When L12 Cu3Al in Pm-3m (pH: 7) is calculated with a Pourbaix diagram (r2SCAN, with tabulated energies of ions and oxides), the Gibbs free energy relative to the stable Pourbaix phases at 1.23 V and pH 7 is 2.88 eV per atom, the fraction of non-O, non-H atoms dissolved or released as gas at pH 7 and 1.23 V is 0.00 % and the Pilling–Bedworth ratio for the O-containing solids formed at pH 7 and 1.23 V is 2.3.